## InGaSeTe (Ima2)
DFT-LDA results
mean atomic volume: 26.0 A^3/atom

## AlB5N6 (Amm2, No. 38)
PBE+D3(BJ) results
mean atomic volume: 9.6 A^3/atom

## hexagonal La2O3 (P-3m1), -1% uniaxial strain along [1-100]
PET-MAD-S 1.6 (machine-learned potential) results
mean atomic volume: 16.3 A^3/atom
measured: unstrained La2O3 (Ia-3): volume 18.62 Å³/atom (diffraction)

## InAlTe3 (P63/mmc, No. 194)
PET-OMAD-S (machine-learned potential) results
mean atomic volume: 30.8 A^3/atom